Calculated properties

Ga4PAsSb2 in Pmm2 (-0.75% uniaxial strain along [010]) was studied in B3PW91, where its calculated smallest direct gap equals 1.016 eV.

Within GW (G₀W₀@HSE06), CdZn3O2S2 in C2 (+3% biaxial strain in the (001) plane) is found to have a calculated smallest direct gap of 2.432 eV.

P2Se5 in Fdd2 was studied in r²SCAN50, where its calculated smallest direct gap equals 5.207 eV.

AlPS4 in I-4 was studied in LDA, where its calculated smallest direct gap equals 2.298 eV.

CdGaInO4 in R3m was studied in evGW0@r²SCAN, where its calculated smallest direct gap equals 2.027 eV.

Within HSEsol, GaIn4Sb5 in I-4 is found to have a calculated smallest direct gap of 0.238 eV. In experiments on Ga0.2In0.8Sb (alloy, F-43m), the band gap is 0.23 eV (polycrystal, 300 K, electrical and optical).

Ca3Sb2 in P-3m1 was studied in B3LYP, where its calculated smallest direct gap equals 2.062 eV.

Within HSE, LiSb3O4Br2 in Amm2 (on the lattice of LiSb3O4Cl2) is found to have a calculated smallest direct gap of 3.503 eV.

Within HSE, Al2InBP4 in P3m1 is found to have a calculated smallest direct gap of 0.876 eV.

BaPb2F6 in Immm was studied in GGA-PBEsol, where its calculated smallest direct gap equals 4.811 eV.

InAl2BN4 in P-42m (+3.6% uniaxial strain along [001]) was studied in DD-PBE0, where its calculated smallest direct gap equals 3.463 eV.

SnSeS4 in P2/m (at 8 GPa) was studied in PBE0, where its calculated smallest direct gap equals 2.702 eV.

Within N12-SX, AlB3PAs3 in Pm is found to have a calculated smallest direct gap of 0.982 eV.

Within LDA, Li3Cl2At in Imm2 (+2.4% biaxial strain in the (001) plane, other dimensions held) is found to have a calculated smallest direct gap of 3.048 eV.

Within LDA, β-Cu2HgI4 in I-42m (+3% uniaxial strain along [001]) is found to have a calculated smallest direct gap of 0.538 eV. Experiment gives Cu2HgI4 (I-42m) a band gap of 1.96 eV (film, optical measurement).

Within HSE06@PBE, AuCl in I4_1/amd (-1.5% biaxial strain in the (001) plane) is found to have a calculated smallest direct gap of 2.218 eV.

Cu2ZnGeTe4 in I-4 was studied in HISS, where its calculated smallest direct gap equals 1.267 eV.

Within r²SCAN50, TeSe3O in P1 (-2% biaxial strain in the (010) plane) is found to have a calculated smallest direct gap of 4.652 eV.

BiBa2SbO6 in C2/m (+2% uniaxial strain along [100]) was studied in HSE, where its calculated smallest direct gap equals 3.907 eV.

Rb2Na2MgZn3As4 in Fmm2 (at 3 GPa) was studied in GGA-PBEsol, where its calculated smallest direct gap equals 0.523 eV.

Within HSE, Mg5SSeTe3 in R3m is found to have a calculated smallest direct gap of 2.534 eV.

Cd4S3Se in Cm was studied in HSEsol, where its calculated smallest direct gap equals 1.787 eV.

Within DD-PBE0, NbS2IBr in P-1 is found to have a calculated smallest direct gap of 2.526 eV.

Within GW (G₀W₀@r²SCAN), InNaS2 in I-42d is found to have a calculated smallest direct gap of 3.638 eV.

Mo2WS5Te in P3m1 (-0.5% biaxial strain in the (0001) plane) was studied in HISS+SOC, where its calculated smallest direct gap equals 0.857 eV.

Within mBEEF, YMoN3 in Cmcm is found to have a calculated smallest direct gap of 1.205 eV.

HfSe3 in P2_1/m (+1.5% uniaxial strain along [010], other dimensions held) was studied in r²SCAN+rVV10, where its calculated smallest direct gap equals 0.973 eV.

Within HSE06+D3, ScSeCl in Pmmn is found to have a calculated smallest direct gap of 2.443 eV.

Within HISS, GaIn4P2As3 in Imm2 is found to have a calculated smallest direct gap of 1.274 eV.

CaGeP2O8 in C2/m was studied in TPSSh, where its calculated smallest direct gap equals 5.716 eV.

Within B1WC, AlGa3P3Sb in Amm2 is found to have a calculated smallest direct gap of 1.262 eV.

Within LDA (VWN), LaLi3As2 in P-3m1 is found to have a calculated smallest direct gap of 0.820 eV.